First-principles data

Within PBEsol+Gutzwiller, cubic Ga4Cr [Im-3m] is found to have a mass enhancement in the Gutzwiller approximation of 1.11, a Sommerfeld coefficient γ per formula unit in the Gutzwiller approximation of 0.7 mJ/(mol K²) and a Gutzwiller rms local moment √⟨m_z²⟩ at the most magnetic site of 1.83 μ_B. Within DFT (r2SCAN), orthorhombic NiLaLi [Pnma] is found to have a cell volume per atom of 20.5 Å³ per atom. In experiments on Cu6Ca2P5 (I4/mmm), the band gap is 0 eV (a metal, no gap). Within DFT (r2SCAN), tetragonal Cu6Ca2P5 [I4/mmm] is found to have a calculated band gap of 0.00 eV. AlSiO4H phase Egg was studied in r²SCAN+rVV10, where its heat of formation equals -2.72 eV atom⁻¹. MgTi3O6 [R-3] was studied in r²SCAN+U, where its D_calc equals 4.03 g/cm3 and its decomposition energy ΔEd (compound minus competing phases) equals 79 meV atom⁻¹. When BaBrF (P4/nmm) is measured, the bulk modulus is 42 GPa (powder, high-pressure X-ray diffraction). matlockite-type BaBrF [P4/nmm] was studied in r²SCAN+rVV10, where its bulk elastic modulus equals 45 GPa. Within hybrid DFT (HSE06), tetragonal Mn5Sr5O13 [P4/m] is found to have a Young's modulus calculated with HSE06 of 217 GPa, an elastic shear modulus μ at the HSE06 level of 88 GPa and an elastic bulk modulus of 135.2 GPa. Within DFT (r2SCAN), Sr2CoO4 [I4/mmm] is found to have a bulk elastic modulus of 130 GPa. Within DFT (r2SCAN), hexagonal Ir2Rb3H9 [P6_3/mmc] is found to have an energy required to liberate one H2 molecule of 0.71 eV per molecule and a mass loss as H2 in the first decomposition step of 0.47 %. Within AFQMC on cohesion (with the RPA's size correction), K2NiF4-type TiSr2O4 is found to have an AFQMC cohesive energy of 5.99 eV atom⁻¹ and a correlation share of E_coh of 37 %. Within r²SCAN+U, monoclinic MnAsO4 [P2_1/c] is found to have a heat of formation of -1.69 eV atom⁻¹. Within DFT (r2SCAN), monoclinic TaMg2N3 [C2/c] is found to have a total magnetic moment per atom of 0.00 μB per atom.